Calculated properties

We ran DFT-PBE on ZrSiTe (P4/nmm) and found that its volume is 23.1 Å³/atom. In experiments on it, the volume is 21.58 Å³/atom (diffraction).
When SnZn$_{3}$Ti$_{4}$O$_{12}$ (Im-3) is calculated with DFT-PBEsol, the formation energy is -2.41 eV/atom.
We ran DFT-PBE on Ca3SnS (Pm-3m) (remark: doubtful: the gap is so narrow that the bands may be crossed or inverted) and found that its computed smallest direct gap is 0.018 eV.
We ran MACE-MPA-0 (machine-learned potential) on Zn3P2O8 (C2/c) and found that its volume is 13.8 Å³/atom. When it is measured, the volume is 12.80 Å³/atom (diffraction).
When ZrMoN2 (P-3m1) is calculated with PET-OMat-S (machine-learned potential), the bulk modulus is 259 GPa.
When HfSnO4 (Cmmm) is calculated with PET-MAD-S 1.6 (machine-learned potential), the volume is 12.3 Å³/atom.
When KAs$_{4}$O$_{6}$I (P6/mmm) (+0.5% (0001) biaxial strain) is calculated with PET-OMat-S (machine-learned potential), the volume is 20.0 Å³/atom. Measurements on unstrained KAs4O6I (P6/mmm) find a volume of 18.45 Å³/atom (diffraction).
When Si$_{2}$GeO$_{6}$ (C2) (+2.4% (001) biaxial strain) is calculated with PET-OMat-S (machine-learned potential), the volume is 14.2 Å³/atom.
When Sr2RuNbO6 (P4/mmm) is calculated with SevenNet-0 (machine-learned potential) (remark: without LO-TO splitting), the highest zone-center phonon is 645 cm-1.
When Pb$_{2}$SnTi$_{3}$O$_{9}$ (P4/mmm) (external pressure of 8 GPa) is calculated with DFT-PBE, the volume is 11.9 Å³/atom.
We ran TPSS on dicalcium nitride (Ca$_{2}$N) (R-3m) and found that its density of states within about 0.2 eV of the Fermi level is 0.301 states/eV per atom and its mean Fermi velocity is 4.588 10⁵ m/s.
When Ga$_{5}$SbAs$_{6}$ (Pmm2) is calculated with DFT-PBEsol, the formation energy is -0.14 eV/atom.